monoclinic C<sub>4</sub>H<sub>7</sub>BrAtNS<sub>2</sub> (Cc)
functional: r2SCAN+SOC
remark: doubtful: it includes the strain energy of another functional's geometry
E<sub>form</sub>: -0.2 eV atom⁻¹

rhombohedral ZnCdSSe (R3m)
functional: DFT (PBEsol)
E<sub>form</sub>: -0.6 eV atom⁻¹

monoclinic Gd<sub>2</sub>Si<sub>2</sub>O<sub>7</sub> (C2/m)
functional: MS1
E<sub>form</sub>: -3.3 eV atom⁻¹

rhombohedral Y<sub>4</sub>SrSe<sub>5</sub> (R-3m)
functional: DFT (PBEsol)
E<sub>form</sub>: -1.9 eV atom⁻¹

tetragonal Mn<sub>2</sub>CoSc<sub>3</sub> (P4/mmm)
functional: PET-OMat-S (machine-learned potential)
E<sub>form</sub>: -0.1 eV atom⁻¹

CuAu-ordered CuInS2 (P-4m2)
functional: DFT (PBEsol)
E<sub>form</sub>: -0.5 eV atom⁻¹
measured: CuInS2 (I-42d): formation enthalpy = -222 kJ/mol (give or take 0.034, from 902 to 1,110 K, by Knudsen-cell mass spectrometry)

orthorhombic SnPbTe<sub>2</sub> (Pmm2)
functional: DFT (PBEsol)
E<sub>form</sub>: -0.3 eV atom⁻¹

tetragonal CoRu<sub>3</sub>MoTi<sub>3</sub> (P4mm)
functional: MACE-MPA-0 (machine-learned potential)
E<sub>form</sub>: -0.5 eV atom⁻¹